ZnGaAlSeS2Te (space group P1, triclinic) by r2SCAN (remark: without LO-TO splitting) → highest phonon wavenumber at q = 0 (without LO–TO splitting) 429 cm^-1
Pd3FeZn2 (space group P4/mmm) by r2SCAN → heat of formation -0.42 eV/atom
cubic perovskite RbVF3 by PBEsol → highest spin moment of any atom 2.323 μ_B
B2NAs (space group P-4m2), +1.6% uniaxial strain along [001] by CAM-B3LYP → computed band gap 3.90 eV
Sc4O (space group Pm-3m) by PBEsol → B_0 84 GPa
orthorhombic Sb2Se3 (space group Pnma, orthorhombic), -1% biaxial strain in the (100) plane by rVV10 → computed smallest valence-to-conduction band gap at the same k-point 0.737 eV [lab value: unstrained Sb2Se3 (orthorhombic, Pnma): smallest direct gap 1.17 eV (298 K)]
Ta2Ti3Ni (space group R-3m) by PBEsol → B_0 164 GPa
PtPdNi2Si2 (space group P4mm), +1.6% uniaxial strain along [001] by r2SCAN → ρ(300 K) 12.5 micro-ohm cm
Ga2AlSbAs2 (space group Cm, monoclinic) by LDA → computed smallest valence-to-conduction band gap at the same k-point 0.607 eV
CsInS2 (space group I-4m2, tetragonal) by LDA → volume 27.3 A^3/atom
AcHgO6I (space group P312, trigonal), +3% biaxial strain in the (10-10) plane, other dimensions held by HSE06 → computed smallest valence-to-conduction band gap at the same k-point 2.881 eV
SrZn3Si (space group I4mm, tetragonal) by LAK → heat of formation -0.29 eV/atom
Ti3Al5 (space group Pmmm) by HSE06 → computed band gap 0.00 eV
Ga4P3Sb (space group I-42m, tetragonal) by r2SCAN → lowest ω_opt(Γ) (< 0 if imaginary) 88.68 cm^-1, average lattice thermal conductivity at 300 K 36.93 W m-1 K-1, phonon thermal conductivity perpendicular to the c-axis at 300 K 38.53 W m-1 K-1, κ_L,c(300 K) 33.73 W m-1 K-1, average lattice thermal conductivity of the isotopically pure crystal at 300 K 39.15 W m-1 K-1
NaAuO2 (space group C2/m, monoclinic) by TM → computed band gap 1.33 eV
CoFePt2 (space group I-4m2, tetragonal) by HSE06 (remark: not the ground state) → computed band gap 0.00 eV
KAlSi (space group P-6m2) by PBEsol (remark: without LO-TO splitting) → highest phonon wavenumber at q = 0 (without LO–TO splitting) 444 cm^-1
Co2Ir (space group P-6m2, hexagonal), on the lattice of Ru2Ir by PBEsol+DMFT → max. long-lived d moment (PM state) 1.222 μ_B, largest unscreened (instantaneous) d-shell local moment 1.783 μ_B, QP mass enhancement 2.760
SrCrO4 (space group I41/amd, tetragonal), on the lattice of CaCrO4 by B3LYP → computed band gap 3.99 eV [lab value: unstrained SrCrO4 (monazite-type, P21/c): band gap 2.45 eV (optical absorption)]
Ge6SiO8 (space group F-43m, cubic) by WC → volume 15.8 A^3/atom
Cs2MgI2Cl2 (space group I4/mmm, tetragonal), -2.25% uniaxial strain along [100] by LDA → lowest ω_opt(Γ) (< 0 if imaginary) 36.40 cm^-1, ⟨ε_∞⟩ 3.488, long-wavelength refractive index n_∞ averaged over polarisation directions 1.868
Mg2ZrO4 (space group C2/m, monoclinic) by r2SCAN+D3(BJ)-ATM → computed band gap 4.48 eV
KYSTe (space group R3m, rhombohedral) by r2SCAN → volume 30.4 A^3/atom
LaRuZnB2 (space group I-4m2, tetragonal) by PET-OMat-S (machine-learned potential) → volume 15.1 A^3/atom
LuNbSe4 (space group C2/c, monoclinic) by HSE06 → computed smallest valence-to-conduction band gap at the same k-point 0.665 eV
LuCuGa (space group P63/mmc, hexagonal) by PET-OMAD-S (machine-learned potential) → volume 17.5 A^3/atom
Nb3CuAu2Zn6 (space group Cmmm, orthorhombic), -3.6% uniaxial strain along [010], other dimensions held by r2SCAN (remark: without LO-TO splitting) → highest phonon wavenumber at q = 0 (without LO–TO splitting) 253 cm^-1
chalcopyrite ZnSnAs2 (space group I-42d), at 2 GPa by MACE-MPA-0 (machine-learned potential) → lowest ω_opt(Γ) (< 0 if imaginary) 62.67 cm^-1
CdPbGe2P4 (space group I-4, tetragonal) by MS-B86bl → density of states within about 0.4 eV of the Fermi energy 0.148 states/eV per atom
BaSrCuGa (space group R3m) by LDA → heat of formation -0.23 eV/atom
Ba2CaTa2O8 (space group R-3m, rhombohedral) by PBEsol → CBM effective mass 0.44 m_0
CdZnAlIn3O8 (space group R3m, rhombohedral) by PBEsol (remark: doubtful: the cell is unstable against strain in DFT) → C11 195.3 GPa, C12 170.3 GPa, C13 110.1 GPa, C33 194.0 GPa, C44 -4.37 GPa